Calculated properties

As measured, RbLaO2 (R-3m) has a volume of 19.82 Å³/atom (diffraction). RbLaO2 (space group R-3m) was studied in r2SCAN+D3(BJ), where its volume equals 19 Å³/atom.